Crystal	Symmetry	Case	Functional	Remark	Result	measured
InAl₃N₃As	#156	at a (0001) biaxial strain of +3%, indices referred to the ordered structure's axes	PBEsol	-	density of electronic states g(E) within roughly 0.4 eV on either side of the Fermi level 0.095 states/eV per atom	-
CuO	-	two-dimensional structure	PBEsol	-	density of electronic states g(E) within roughly 0.4 eV on either side of the Fermi level 0.455 states/eV per atom	-
ZrMoSe₂Te₂	#156	antimony at the selenium position (Sb(Se)) (next to 3 Zr), 12.5% Sb-doped	rev-vdW-DF2	-	density of electronic states g(E) within roughly 0.4 eV on either side of the Fermi level 0.483 states/eV per atom	-
HfZrCN	P3m1	neutral H interstitial, 36-atom cell	vdW-DF-cx	-	density of electronic states g(E) within roughly 0.4 eV on either side of the Fermi level 0.292 states/eV per atom	-
Cr3Si	Pm-3n	-	PBE	-	density of electronic states g(E) within roughly 0.4 eV on either side of the Fermi level 0.690 states/eV per atom	-
Ga₄Al₂N₃As₃	#156	indium at the gallium position (In(Ga)) (site 3 of 4), sublattice concentration 1/12	LDA	-	density of electronic states g(E) within roughly 0.4 eV on either side of the Fermi level 0.091 states/eV per atom	-
TaNbN₂	#187	tungsten at the tantalum position (W(Ta)), sublattice concentration 1/8	LAK	-	density of electronic states g(E) within roughly 0.4 eV on either side of the Fermi level 0.073 states/eV per atom	-
CaMnSi	#129	-	PBE	-	density of electronic states g(E) within roughly 0.4 eV on either side of the Fermi level 0.717 states/eV per atom; spin polarization P close to the Fermi level -18.02 %; maximum site-projected spin moment 2.071 μB	ordered moment = 3.27 μB (powder, for Mn, neutron diffraction)
NbW₃S₈	#25	neutral lithium in an interstitial position (Liᵢ), 24-atom simulation cell	LDA	-	density of electronic states g(E) within roughly 0.4 eV on either side of the Fermi level 0.133 states/eV per atom	-
HfCoNiSi₂	#12	-	r2SCAN	-	density of electronic states g(E) within roughly 0.4 eV on either side of the Fermi level 0.586 states/eV per atom	-
Fe₃PtPd₄Ni₄	#6	-	PBE	-	density of electronic states g(E) within roughly 0.4 eV on either side of the Fermi level 0.929 states/eV per atom; spin polarization P close to the Fermi level -57.80 %; maximum site-projected spin moment 3.163 μB	-
LaB4C2	Amm2	-	PBE	doubtful: the average over energy may be far from the value at the Fermi level itself, and can even change the other way	density of electronic states g(E) within roughly 0.4 eV on either side of the Fermi level 0.206 states/eV per atom	-
RuB2	Pmmn	C substituting for B, 1 in 16	PBEsol	-	density of electronic states g(E) within roughly 0.4 eV on either side of the Fermi level 0.290 states/eV per atom	-
MoSi2C3	P3m1	-	WC	-	density of electronic states g(E) within roughly 0.4 eV on either side of the Fermi level 0.336 states/eV per atom	-
NbWSe2Te2	P3m1	neutral W vacancy, 24-atom cell	LDA	-	density of electronic states g(E) within roughly 0.4 eV on either side of the Fermi level 0.684 states/eV per atom	-
TiCrP	#189	-	PBEsol	-	density of electronic states g(E) within roughly 0.4 eV on either side of the Fermi level 0.575 states/eV per atom	-
C15 NaPt₂	-	neutral oxygen in an interstitial position (Oᵢ), 24-atom simulation cell	rSCAN	-	density of electronic states g(E) within roughly 0.4 eV on either side of the Fermi level 0.408 states/eV per atom	-
W2MoN3	P-6m2	-	PBEsol	-	density of electronic states g(E) within roughly 0.4 eV on either side of the Fermi level 0.506 states/eV per atom	-
ScHf₂ZrN	#63	-	PBEsol	doubtful: the average over energy may be far from the value at the Fermi level itself, and can even change the other way	density of electronic states g(E) within roughly 0.4 eV on either side of the Fermi level 0.674 states/eV per atom	-
Zr3TiPt4Si4	Pm	Ni substituting for Pt (site 4 of 4), 1 in 8	r2SCAN	doubtful: the average over energy may be far from the value at the Fermi level itself, and can even change the other way	density of electronic states g(E) within roughly 0.4 eV on either side of the Fermi level 0.311 states/eV per atom	-
Mo2RuCo	P4/mmm	-	r2SCAN	-	density of electronic states g(E) within roughly 0.4 eV on either side of the Fermi level 0.873 states/eV per atom	-
RhAl₃	#123	nickel at the rhodium position (Ni(Rh)), sublattice concentration 1/8	PBE	-	density of electronic states g(E) within roughly 0.4 eV on either side of the Fermi level 0.410 states/eV per atom	-
CuZnO₂	#160	-	PBEsol	-	density of electronic states g(E) within roughly 0.4 eV on either side of the Fermi level 0.636 states/eV per atom	-
Ti	#63	-	r2SCAN	-	density of electronic states g(E) within roughly 0.4 eV on either side of the Fermi level 1.074 states/eV per atom	-